DFT results

* NbV<sub>2</sub>Si (space group Ama2, No. 40), +1% (100) biaxial strain: optB86b-vdW electronic DOS in a window of about ±0.2 eV centered on the Fermi energy 1.474 states/eV per atom
* SrO<sub>2</sub> (space group Pnma, No. 62): DFT-PBEsol volume 17.1 A^3/atom; vs expt.: SrO2 (I4/mmm): volume 13.76 Å³/atom (diffraction)
* KBrCl<sub>6</sub> (space group C2/m, No. 12), +4.5% shear, axes [100] and [010]: DFT-PBEsol (remark: doubtful: it relaxed to a cell whose proportions differ from the given one's by over 8%) elastic strain energy 0.624 meV per atom, shear stress τ 0.147 GPa
* He (space group Fm-3m, No. 225), P = 4.5 GPa: HSE06+D3 (remark: doubtful: two programs disagree under rVV10) volume 8.2 A^3/atom
* W<sub>2</sub>Co<sub>2</sub>NiRh (space group C2, No. 5), +1.6% (001) biaxial strain: r2SCAN+SOC volume 12.9 A^3/atom
* Ra<sub>2</sub>SrAl<sub>2</sub>As<sub>4</sub> (space group C2/m, No. 12): hybrid DFT (HSE06) (remark: doubtful: it includes the strain energy of another functional's geometry) formation enthalpy -1.04 eV per atom
* HgPbMg<sub>2</sub>Te<sub>4</sub> (space group C2/m, No. 12): DFT-PBEsol volume 28.0 A^3/atom
* GeBiSbTe4, atomically thin sheet: HSE06@PBE CBM depth below vacuum 4.01 eV
* InYS<sub>2</sub> (space group Cmme, No. 67): OFR2 electronic DOS in a window of about ±0.4 eV centered on the Fermi energy 0.160 states/eV per atom
* Pd<sub>2</sub>CuSn (space group P4/mmm, No. 123): DFT-PBEsol volume 15.1 A^3/atom
* CrRuP (space group Pnma, No. 62), P = 7.5 GPa: WC net spin moment 0.00 μB per atom
* AuSe2Br6 (space group P-1), at 1 GPa: r2SCAN+D3(BJ) theoretical energy gap 0.00 eV
* SrYAgSe<sub>3</sub> (space group Cmcm, No. 63): hybrid DFT (HSE06) theoretical minimum direct energy gap 2.448 eV
* MnFePt<sub>2</sub>Ni<sub>4</sub> (space group Pmm2, No. 25), (001) in-plane biaxial strain of +1.6%, no out-of-plane cell relaxation: DFT (r2SCAN) electronic DOS in a window of about ±0.2 eV centered on the Fermi energy 0.481 states/eV per atom, spin polarization near E<sub>F</sub> -39.04 %, highest spin magnetic moment among all atomic sites 3.776 μB
* Y<sub>3</sub>InN (space group Pm-3m, No. 221): DFT-PBEsol lowest zone-center optical phonon frequency (negative if imaginary) 113.2 cm⁻¹
* Au<sub>3</sub>Ge (space group Imm2, No. 44): DFT (LDA) theoretical energy gap 0.00 eV